Simulation summary

According to PBEsol, Cs2CaZn2S4 (space group C2/m) has a volume of 25.6 Å³ per atom. At the PBEsol level, InAlNi₂Ta₂ (space group #115) (lattice parameters set to Ta₂Pt₂AlIn values) shows an elastic constant C44 of 58.26 GPa, a Poisson's ratio (Hill average) of 0.203, a longitudinal speed of sound in a polycrystal of 4.257 km/s, a transverse speed of sound in a polycrystal of 2.598 km/s and an elastic Debye temperature of 320.6 K. According to PET-OMAD-S+D3(BJ) (machine-learned potential), CaAs₄ (space group #14) has a shear modulus (Hill average) of 11.87 GPa, a Young's modulus (Hill average) of 32.61 GPa, a Poisson's ratio (Hill average) of 0.374, a longitudinal speed of sound in a polycrystal of 3.636 km/s, a transverse speed of sound in a polycrystal of 1.630 km/s and an elastic Debye temperature of 186.6 K. At the PBEsol level, GaPd₂Mn (space group #139) shows an orbital moment of the most magnetic element of 0.025 μB. At the r2SCAN level, MnNi₃La₂Si₄ (space group #115) (lattice parameters set to La₂Ni₃MnGe₄ values) shows a mean distance to the nearest neighbour of 2.596 Å and a mean distance from the Si site to its first shell of neighbours of 2.453 Å. According to PBEsol, PbNi₇ (space group #187) has a calculated band gap of 0.00 eV. At the vdW-DF level, stannite Cu2CdSnSe4 (space group I-42m) (-2% uniaxial strain along [100]) shows a volume of 27.7 Å³ per atom. When unstrained Cu2CdSnSe4 (I-42m) is measured, the volume is 24.26 Å³/atom (diffraction). According to PBEsol, PtIrRaO₆ (space group #162) has a volume of 15.6 Å³ per atom. According to PBEsol+DMFT, Ti3Pt2NiSi3 (space group P3m1) has a largest lasting moment of a d shell in the paramagnet of 0.051 μB and a largest instantaneous moment of a d shell of 1.600 μB. According to PBEsol, CuBiSrS₂Se (space group #63) (remark: doubtful) has a hole mass (harmonic mean over directions) of 0.971 m_e. At the HSE06 level, ZnCuP₂O₇ (space group #12) (remark: not the ground state) shows a net magnetic moment of 0.09 μB per atom. At the HSE06 level, TmNiGe (space group P63/mmc) shows a density of states within about 0.2 eV of the Fermi level of 0.439 states/eV per atom, a spin polarisation near the Fermi level of -1.14 % and a largest spin moment on one atom of 1.992 μB. At the SG4 level, Al₂Ir₃Ta (space group #123) shows a volume of 14.1 Å³ per atom. At the rVV10 level, CH₃F (space group #14) shows a mean electron effective mass of 1.07 electron masses. According to r2SCAN, V2WNb2 (space group R-3m) has an elastic constant C33 of 239.7 GPa, an elastic constant C44 of 55.22 GPa, a Poisson's ratio (Hill average) of 0.426, a longitudinal speed of sound in a polycrystal of 4.959 km/s, a transverse speed of sound in a polycrystal of 1.779 km/s and an elastic Debye temperature of 240.7 K. According to PBEsol, NpBi2 (space group Cmce) has a density of 12.66 g/cm³, a mean distance to the nearest neighbour of 3.157 Å, a lattice constant a of 6.340 Å, a lattice constant b of 6.314 Å, a lattice constant c of 17.16 Å and a mean distance from the Bi site to its first shell of neighbours of 3.357 Å. According to GLLB-SC, Ti₂ZrBa₃O₉ (space group #38) (at a pressure of 12 GPa) has a mean electron effective mass of 0.77 electron masses. According to r2SCAN+D3(BJ), C₄H₅F₂NO₂ (space group #14) has a lattice constant a of 9.099 Å, a lattice constant b of 5.169 Å, a lattice constant c of 10.60 Å, a density of 1.834 g/cm³, a mean distance to the nearest neighbour of 1.177 Å and a β of the conventional cell of 95.37 °. Experiment gives it a = 9.27, b = 5.338, c = 10.816 Å (single crystal, 293 K, single-crystal X-ray diffraction, on the paper's own axes). According to PET-OMat-S (machine-learned potential), beta′-Cu₄Ti (+4.5% biaxial strain in (001), no Poisson relaxation) has an energy relative to the unstrained cell of 39.99 meV/atom and a mean in-plane stress, positive in tension of 10.13 GPa. At the r2SCAN level, Mn₂PbF₆ (space group #162) (NSP calculation) shows a lattice constant a of 4.962 Å, a density of 5.826 g/cm³ and a mean distance to the nearest neighbour of 2.042 Å. At the PBEsol level, AgScInAl (space group Pmmm) (+0.75% uniaxial strain along [010]) shows a calculated band gap of 0.00 eV. At the PBEsol level, ZrAu₃NaTe₄ (space group #111) (-1.2% (100) biaxial strain) shows a volume of 29.3 Å³ per atom. According to r2SCAN, Ti4MnAg3 (space group P4/mmm) has a density of 7.320 g/cm³, a mean distance to the nearest neighbour of 2.755 Å, a lattice constant a of 2.939 Å, a lattice constant c of 14.96 Å and a mean distance from the Ag site to its 14 nearest neighbours of 3.045 Å. According to PBEsol, Al₄Mn₄Si₃Ge (space group #107) (FM spin arrangement) has a density of states within about 0.4 eV of the Fermi level of 0.532 states/eV per atom, a spin polarisation near the Fermi level of -43.21 % and a largest spin moment on one atom of 1.574 μB.